Ca₃RhIn₃Ge₂ (P6̄2m) was studied in MACE-MPA-0 (machine-learned potential), where its cell volume per atom equals 23 Å³ per atom. Fe2CoRu5Ga8 (I4/mmm) was studied in MACE-MPA-0 (machine-learned potential), where its cell volume per atom equals 14 Å³ per atom. Fe6Pd8CoNi (Cmmm) was studied in SevenNet-l3i5 (machine-learned potential), where its cell volume per atom equals 14 Å³ per atom. Ti₃MoCo₂SiGe₂ (Pm) was studied in r2SCAN+rVV10, where its cell volume per atom equals 14 Å³ per atom. Within PBEsol, HfSnO₄ (I4₁/amd) is found to have a cell volume per atom of 13 Å³ per atom. Within r2SCAN, Cd₃Al₂GaAs₃Se₃ (Cm) is found to have a cell volume per atom of 25 Å³ per atom. Cd₂ZnSe₃ (P31m) was studied in PBEsol, where its cell volume per atom equals 26 Å³ per atom. MgCo₄Sn₆ (I4̄2m) was studied in PBEsol, where its cell volume per atom equals 18 Å³ per atom. InBiS₂ (P2₁/m) was studied in PBEsol, where its cell volume per atom equals 25 Å³ per atom. Within r2SCAN, FePt₂Ga (I4/mmm) is found to have a cell volume per atom of 14 Å³ per atom. EuGe2-type barium disilicide was studied in PET-MAD-S 1.6 (machine-learned potential), where its cell volume per atom equals 25 Å³ per atom. As measured, BaSi2 (P-3m1) has a volume of 25.20 Å³/atom (diffraction). Within SevenNet-l3i5 (machine-learned potential), Sc₂Ti₃Mn₃P₄ (Pmm2) is found to have a cell volume per atom of 14 Å³ per atom. NbWS₂Te₂ (Cm) was studied in r2SCAN+D3(BJ), where its cell volume per atom equals 23 Å³ per atom. YAgSe₂ (P4̄2₁m) was studied in PBEsol, where its cell volume per atom equals 23 Å³ per atom. Within Stillinger-Weber (force field), CdZn4S2Se3 (R3m) is found to have a cell volume per atom of 23 Å³ per atom. AuO (C2/c) was studied in r2SCAN, where its cell volume per atom equals 16 Å³ per atom. Within r2SCAN, CdHgZn₂Sn₄Sb₈ (C2) is found to have a cell volume per atom of 33 Å³ per atom. Within PBEsol, MgScHf (P4/nmm) is found to have a cell volume per atom of 22 Å³ per atom. Within EAM (force field), MgPd₄Ag₄ (I4/mmm) is found to have a cell volume per atom of 16 Å³ per atom. Within PBEsol, LaScPtNiZn₄ (Amm2) is found to have a cell volume per atom of 17 Å³ per atom. Within EAM (force field), ordered W₂.₅Mo₀.₅Al (P4̄m2) is found to have a cell volume per atom of 17 Å³ per atom. Hf₃Zn₂In (P4/mmm) was studied in HSE06, where its cell volume per atom equals 19 Å³ per atom. Within HSE06, PdPtOCl₂ (C2/c) is found to have a cell volume per atom of 21 Å³ per atom. Within SevenNet-0 (machine-learned potential), Al₃VO₆ (Cm) is found to have a cell volume per atom of 10 Å³ per atom. Within r2SCAN, CdS (Cm) is found to have a cell volume per atom of 25 Å³ per atom. As measured, CdS (F-43m) has a volume of 24.81 Å³/atom (diffraction). Within PET-OMAD-S (machine-learned potential), Pd₃B (P6₃22) is found to have a cell volume per atom of 13 Å³ per atom. Measurements on Pd3B (Pnma) find a volume of 12.49 Å³/atom (diffraction). Within HSE06, Cs₃AuGe₄ (Pmmn) is found to have a cell volume per atom of 37 Å³ per atom. When it is measured, the volume is 35.69 Å³/atom (diffraction). Li₆Ba₄TaNbN₈ (C2) was studied in r2SCAN, where its cell volume per atom equals 15 Å³ per atom. Within PET-OMAD-S (machine-learned potential), ScMoO₄F (C2/m) is found to have a cell volume per atom of 17 Å³ per atom. Al₄SnSiTe₂ (I4̄) was studied in PBEsol, where its cell volume per atom equals 28 Å³ per atom. MgZnVO₄ (Imma) was studied in PBEsol, where its cell volume per atom equals 10 Å³ per atom. Mg₅HfAg₄ (P4/mmm) was studied in r2SCAN, where its cell volume per atom equals 19 Å³ per atom.